First-principles data

When ErVO4 (space group I41/amd) is calculated with r²SCAN, the rms atomic displacement of erbium per Cartesian direction at 298 K is 0.067 Å, the rms atomic displacement of vanadium per Cartesian direction at 298 K is 0.065 Å and the rms atomic displacement of oxygen per Cartesian direction at 298 K is 0.094 Å.
We ran r2SCAN+rVV10 on AlAuTe₂ (space group Ibam) and found that its computed direct gap E_g,dir with spin-orbit coupling included is 1.00 eV.
We ran r2SCAN + SOC on Cu2CdSnTe2Se2 (space group Fmm2) (remark: The undoped crystal's own electrons and holes change the coefficient by 10 μV/K or more up to 10¹⁹ per cm³ at 300 K, up to 10²⁰ at 600 K and up to 10²⁰ at 900 K, and the second set's often at heavier doping and lower temperature too. Those values, of which some even have their sign reversed, hang on the overlap, and on giving electrons and holes the same relaxation time. r2SCAN can close a real gap. HSE06 gives these bands a gap of 0.39 eV) and found that its undoped electrical conductivity over relaxation time along the a axis at 300 K is 1.8 ×10¹⁸ per Ω m s, its undoped electrical conductivity over relaxation time along the a axis at 600 K is 4.1 ×10¹⁸ per Ω m s, its undoped electrical conductivity over relaxation time along the a axis at 900 K is 7.3 ×10¹⁸ per Ω m s, its σ_bb/τ at zero doping and T = 300 K is 1.4 ×10¹⁸ per Ω m s, its σ_bb/τ at zero doping and T = 600 K is 3.0 ×10¹⁸ per Ω m s and its σ_bb/τ at zero doping and T = 900 K is 5.2 ×10¹⁸ per Ω m s.
We ran r²SCAN on AgSc(CO3)2 (space group C2/c) and found that its highest phonon frequency ω_max is 1658 cm⁻¹, its highest Γ-point LO phonon wavenumber is 1640 cm⁻¹, its phonon band centre is 540 cm⁻¹, its T_D derived from the average phonon frequency is 1036 K, its widest gap in the phonon density of states is 303 cm⁻¹ and its zero-point energy is 100.4 meV atom⁻¹.
When Mn₂MgTe₄ (space group Fd3̄m) (at 300 K) is calculated with r2SCAN+rVV10, the cutoff frequency for 50% of the phonon heat transport in 100 nm grains is 42 cm⁻¹ and the cutoff frequency for 90% of the phonon heat transport in 100 nm grains is 84 cm⁻¹.
We ran r²SCAN on Mg2TeO5 (space group C2/c) and found that its vibrational free energy at 50 K is 76 meV atom⁻¹, its vibrational free energy at 100 K is 76 meV atom⁻¹, its vibrational free energy at 200 K is 69 meV atom⁻¹, its vibrational free energy at 298 K is 57 meV atom⁻¹, its vibrational free energy at 600 K is -16 meV atom⁻¹ and its vibrational free energy at 1000 K is -167 meV atom⁻¹.
We ran r²SCAN on Fe₃Sr₂O₃S₂ (space group Pbam) and found that its rms atomic displacement of strontium per Cartesian direction at 298 K is 0.089 Å, its rms atomic displacement of iron per Cartesian direction at 298 K is 0.106 Å, its rms atomic displacement of oxygen per Cartesian direction at 298 K is 0.091 Å and its rms atomic displacement of sulfur per Cartesian direction at 298 K is 0.091 Å.
We ran r²SCAN on ThCr2Si2-type Pd₂LaAs₂ and found that its percentage change in lattice constant a for a volume change of 1% is 0.37 and its axial strain ε_c (%) at a volume strain of 1% is 0.25.
We ran r2SCAN + SOC on negative charge carriers (e⁻) in GaBiSrO₄ (space group Cmcm) and found that its thermopower S with 1e+18 carriers/cm³ at 900 K is -606 uV/K, its thermopower S with 1e+19 carriers/cm³ at 900 K is -409 uV/K, its thermopower S with 1e+20 carriers/cm³ at 900 K is -220 uV/K and its thermopower S with 1e+21 carriers/cm³ at 900 K is -86 uV/K.
When KAgF3 (space group Pnma) is calculated with r²SCAN, the u_rms(F) along a at 298 K is 0.161 Å, the RMS atomic displacement (F, b axis, 298 K) is 0.146 Å and the rms thermal displacement of F atoms parallel to c at 298 K is 0.147 Å.
We ran r²SCAN on ZnAu2F8 (space group P21/c) and found that its Zn-projected mean phonon frequency is 180 cm⁻¹, its Au-projected mean phonon frequency is 146 cm⁻¹ and its F-projected mean phonon frequency is 317 cm⁻¹.
When CrInSe₃ (space group Pnma) (at 600 K) is calculated with r2SCAN+rVV10, the median mean free path of heat-carrying phonons is 29 nm, the median velocity of the phonons responsible for heat conduction is 1.6 km s⁻¹ and the median phonon lifetime (heat-carrying modes) is 18 ps.
We ran r²SCAN on 2H delafossite cuprous aluminate and found that its centre wavenumber of the strongest Raman band is 773 cm⁻¹, its percent area of the most intense Raman band is 80, its scattering efficiency of the strongest Raman line is 130 ×10⁻⁹ per cm per sr, its total Raman scattering efficiency is 160 ×10⁻⁹ per cm per sr and its average electronic dielectric constant is 5.25. Experiment gives CuAlO2 (R-3m) an electronic permittivity of 5.1 (single crystal, in the basal plane, fit to refractive-index dispersion from interference fringes).
When Tb₂OS₂ (space group P2₁/c) (at 600 K) is calculated with r²SCAN, the third- to second-order force ratio F_3/F_2 in percent at classical thermal displacements is 22, the 100 × τ_4ph⁻¹/τ_total⁻¹ for heat-carrying modes is 8 and the Wigner coherence term as a percentage of total κ_L is 16.
When InGaSnF6 (space group P3m1) is calculated with r²SCAN, the refractive index for light polarized perpendicular to the c axis is 1.801 and the refractive index for light polarized along the c axis is 1.729.
We ran r²SCAN on Al₂Ca₃As₄ (space group Pnnm) (at 600 K) and found that its median group velocity v_g of the heat carriers in the most thermally resistive direction is 1.6 km s⁻¹ and its median phonon lifetime (heat-carrying modes, minimum-κ direction) is 4.9 ps.